| Compound | Space group | Case | Method | Remark | Result | experimental value |
|---|---|---|---|---|---|---|
| BiGaMg | F-43m | - | mBJ | - | average electron effective mass 0.16 mₑ | - |
| Cu2AuPtPd | Cm | - | DFT (LDA) | - | V/N 13.6 Å3/atom | - |
| face-centered cubic palladium | - | (111) biaxial strain, ε = -1.5% | DFT (PBEsol) | - | average DOS within approximately ±0.2 eV of the Fermi level 2.114 states/eV per atom; Fermi velocity averaged over the Fermi surface 3.080 10⁵ m/s; ħω_p (directional average) 7.692 eV; basal-plane Drude plasma energy ħω_p 7.929 eV; ω_p ∥ c 7.194 eV; ρ × λ (directional average) 3.990 10⁻¹⁶ Ω m² | unstrained Pd (Fm-3m): plasma energy 6.5 eV (crystalline, Drude fit), plasma energy 5.46 eV (Drude fit by eye to infrared optical constants) |
| zircon-type ZrSiO4 | - | - | DFT (r2SCAN) | - | lattice parameter a 6.623 Å; cell parameter along the c axis 5.996 Å; crystallographic density D_x 4.629 g/cm^3; mean nearest-neighbour distance 1.710 Å; shortest center-to-vertex distance in the O coordination polyhedron 1.625 Å; longest O bond length in the first coordination shell 1.625 Å | a = 6.6, c = 5.98 Å (zircon), density 4.7 g/cm³ (α) |
| Sn3SrSe4 | Pm-3m | - | DFT (PBEsol) | - | formation energy from the elements -0.83 eV per atom | - |
| IrFe5 | C2/m | - | DFT (PBEsol) | - | V/N 11.7 Å3/atom | - |
| Au2SnSTe2 | P3m1 | - | optB88-vdW | - | V/N 24.5 Å3/atom | - |
| ilmenite-type nickel titanate | - | +4.5% strain along the [1-100] axis, no transverse cell relaxation | DFT (PBEsol) | not the ground state; without LO-TO splitting | highest Γ-point phonon frequency 626 cm⁻¹ | unstrained NiTiO3 (R-3): highest zone-centre phonon 705 cm⁻¹ (powder, Raman spectroscopy) |
| Re9CN2 | P-62m | - | r2SCAN+rVV10 | doubtful: it includes the strain energy of another functional's geometry | formation energy from the elements -0.12 eV per atom | - |
| Lu2C3N6 | R32 | (10-10) biaxial strain, ε = +0.75% | rSCAN | - | computed bandgap 4.00 eV | - |
| Ti3C2N | P-3m1 | - | DFT (LDA) | - | average DOS within approximately ±0.2 eV of the Fermi level 0.238 states/eV per atom | - |
| AuPd3Ca2 | R-3m | - | PET-OMat-S (machine-learned potential) | - | Hill shear modulus 38.11 GPa; VRH-averaged elastic modulus E 100.2 GPa; c11 142.1 GPa; c12 60.66 GPa; c13 60.43 GPa; c33 163.0 GPa | - |
| PbCd2S2Te | Imm2 | - | DFT (r2SCAN) | - | directionally averaged hole effective mass (harmonic mean) 0.819 mₑ | - |
| CaPb2Br5Cl | Cm | - | r2SCAN+D3(BJ) | - | computed bandgap 3.80 eV | - |
| Fe3Mn2 | Fmmm | under an applied pressure of 6 GPa | hybrid DFT (HSE06) | doubtful: it relaxed to a cell whose proportions differ from the given one's by over 8% | V/N 13.6 Å3/atom | - |
| titanium dioxide(B) | - | - | PET-OMAD-S (machine-learned potential) | - | V/N 11.8 Å3/atom | TiO2 (P42/mnm): volume 10.41 Å³/atom (diffraction) |
| Ir4Sb3AsTe4 | Cm | - | MACE-MPA-0 (machine-learned potential) | - | formation energy from the elements -0.42 eV per atom | - |
| TiAuAgCs2S4 | C222 | under an applied pressure of 2 GPa | WC | - | V/N 25.2 Å3/atom | - |
| IrZrP | F-43m | - | DFT (r2SCAN) | - | directionally averaged hole effective mass (harmonic mean) 0.284 mₑ | - |
| CuKCs4O2S | P4/mmm | - | DFT (r2SCAN) | - | computed minimum vertical band gap 1.197 eV | - |
| Al4Fe5Si | P4/mmm | (110) biaxial strain, ε = -3% | DFT (PBEsol) | - | net magnetization 0.22 μB per atom | - |
| InAlF4 | C2/c | - | hybrid DFT (HSE06) | doubtful | V/N 13.9 Å3/atom | - |
| K4RbCsTe2H2 | I4/mmm | uniaxial strain ∥ [110]: -4.5% | DFT (LDA) | - | V/N 29.6 Å3/atom | - |
| PdCu2 | C2/m | at 2 GPa | r2SCAN+D3(BJ) | - | V/N 12.3 Å3/atom | - |